crystal & symmetry & method & result & measured \\
\hline
hexagonal CrH & No. 194 & B3LYP & formation energy from the elements 0.11 eV/atom & formation enthalpy = -6 kJ/mol (298 to 423 K) \\
Ba₂YInSe₅ & No. 36 & HSE06 hybrid DFT & computed bandgap 2.11 eV & band gap = 2.31 eV (powder, diffuse reflectance) \\
Ga₂Sn₂S₅ & No. 33 & revPBE & formation energy from the elements -0.56 eV/atom & - \\
c-ZrO₂ & - & HSE06 hybrid DFT & highest Γ phonon frequency (with NAC) 683 cm^-1; Γ-point LO phonon wavenumber 683 cm^-1 & zone-centre LO phonon = 680 cm⁻¹ (fluorite) \\